Simulation summary

DFT-HSE06 run on BaSrIn2N2 in No. 74 finished: calculated E_gap = 0.00 eV
DFT-r2SCAN run on YO in P63/mmc finished: calculated E_gap = 0.00 eV
TPSS run on Y6O in No. 162, lattice parameters set to Sc6O values finished: calculated E_gap = 0.00 eV
DFT-HSE06 run on SrPt3Si2 in P6/mmm, on the lattice of SrPt3Ga2 finished: calculated E_gap = 0.00 eV
DFT-HSE06 run on merenskyite (palladium ditelluride), uniaxially strained by -1% along [11-20] finished: calculated E_gap = 0.00 eV; vs measured: unstrained PdTe2 (P-3m1): band gap = 0 eV (a metal, no gap)
rSCAN run on HfPt5Al in No. 123 finished: calculated E_gap = 0.00 eV
DSH run on In3GaP3As in No. 8 finished: calculated E_gap = 1.20 eV
DFT-r2SCAN run on Mo3Co in No. 65 finished: calculated E_gap = 0.00 eV